DFT results

| Compound | Symmetry | System | observed | Theory | Remark | Result |
|---|---|---|---|---|---|---|
| Sn$_{7}$S$_{6}$Se | R-3 | - | - | PET-MAD-S 1.6 (machine-learned potential) | - | softest optical mode frequency at q = 0 (negative if unstable) -52.54 1/cm |
| MgCu$_{2}$F$_{8}$ | I422 | - | - | PET-MAD-S 1.6 (machine-learned potential) | - | softest optical mode frequency at q = 0 (negative if unstable) 59.46 1/cm |
| TiRuPtAl | I-4m2 | - | - | HSE06 hybrid DFT | - | softest optical mode frequency at q = 0 (negative if unstable) 136.6 1/cm |
| Fe$_{5}$In | Cmmm | - | - | DFT (PBEsol) | - | softest optical mode frequency at q = 0 (negative if unstable) 90.49 1/cm |
| sodium chromate(VI) | R-3 | +0.5% isotropic strain within the (0001) plane | unstrained Na2CrO4 (Cmcm): refractive index = 1.788 (powder, at 589 nm, greatest principal value, grain immersion in white light) | r2SCAN meta-GGA | - | softest optical mode frequency at q = 0 (negative if unstable) 43.55 1/cm; ⟨ε$_{∞}$⟩ 2.546; n$_{avg}$ (long-wavelength limit, mean over directions) 1.595; n$_{e}$ − n$_{o}$ 0.003 |
| RbScTe$_{2}$ | R-3m | - | - | DFT (PBEsol) | - | softest optical mode frequency at q = 0 (negative if unstable) 67.79 1/cm |
| Rb$_{2}$KAu$_{3}$Sb$_{2}$ | R-3m | - | - | MACE-MPA-0 (machine-learned potential) | - | softest optical mode frequency at q = 0 (negative if unstable) 18.19 1/cm |
| Mn$_{2}$Co$_{3}$Au$_{3}$ | Pmmm | - | - | HSE06 hybrid DFT | doubtful: it relaxed to a cell whose proportions differ from the given one's by over 8% | softest optical mode frequency at q = 0 (negative if unstable) 66.08 1/cm |
| MgZrRhIn | F-43m | - | - | DFT (PBEsol) | - | softest optical mode frequency at q = 0 (negative if unstable) 144.2 1/cm |
| Ca$_{4}$P$_{2}$HBr | R-3m | - | - | PET-OMat-S+D3(BJ) (machine-learned potential) | - | softest optical mode frequency at q = 0 (negative if unstable) 72.67 1/cm |
| Pt$_{2}$Ge$_{3}$ | P6$_{3}$/mmc | - | - | DFT (PBEsol) | - | softest optical mode frequency at q = 0 (negative if unstable) 15.01 1/cm |
| Nb$_{3}$CrAl$_{2}$Si$_{2}$ | P3m1 | - | - | PET-OMat-S (machine-learned potential) | - | softest optical mode frequency at q = 0 (negative if unstable) 101.8 1/cm |
| CsHgCl$_{3}$ | Pm-3m | at the lattice parameters of CsPbCl$_{3}$ | - | r2SCAN meta-GGA | - | softest optical mode frequency at q = 0 (negative if unstable) -54.36 1/cm |
| AsSeCl | P2$_{1}$/m | - | - | vdW-DF2 | - | softest optical mode frequency at q = 0 (negative if unstable) 54.99 1/cm; energy at which optical absorption first reaches 10 per micrometre 2.098 eV; R(589 nm) 39.55 %; RI at 589 nm 4.334; absorption index k at 589 nm 0.478; RI at 193 nm 0.193 |
| LaCuGe | P-6m2 | +1.5% isotropic strain within the (0001) plane | - | WC | - | softest optical mode frequency at q = 0 (negative if unstable) 95.03 1/cm |
| CaAgBi | P-6m2 | - | - | PET-OMat-S (machine-learned potential) | - | softest optical mode frequency at q = 0 (negative if unstable) -50.78 1/cm |
| FeCo$_{2}$Ni | P4/mmm | - | - | EAM (force field) | - | softest optical mode frequency at q = 0 (negative if unstable) 202.1 1/cm |
| Mn$_{2}$Ru$_{4}$SiGe | P4/mmm | - | - | HSE06 hybrid DFT | - | softest optical mode frequency at q = 0 (negative if unstable) 138.2 1/cm |
| barium silicofluoride | R-3 | - | - | PET-MAD-S 1.6 (machine-learned potential) | - | softest optical mode frequency at q = 0 (negative if unstable) 76.23 1/cm |
| LuCoF$_{5}$ | C2/c | - | - | PET-OMat-S (machine-learned potential) | - | softest optical mode frequency at q = 0 (negative if unstable) 63.29 1/cm |
| YNiZn$_{4}$ | F-43m | - | - | MACE-MPA-0 (machine-learned potential) | - | softest optical mode frequency at q = 0 (negative if unstable) -85.73 1/cm |
| Cs$_{2}$PbBr$_{4}$ | C2/m | - | - | PET-MAD-S 1.6 (machine-learned potential) | - | softest optical mode frequency at q = 0 (negative if unstable) 36.23 1/cm |
| Ti$_{3}$MnS$_{6}$ | R-3 | - | - | MACE-MPA-0 (machine-learned potential) | - | softest optical mode frequency at q = 0 (negative if unstable) 127.7 1/cm |
| ScTa$_{3}$O$_{9}$ | Pnma | - | - | MACE-MPA-0+D3(BJ) (machine-learned potential) | - | softest optical mode frequency at q = 0 (negative if unstable) 13.73 1/cm |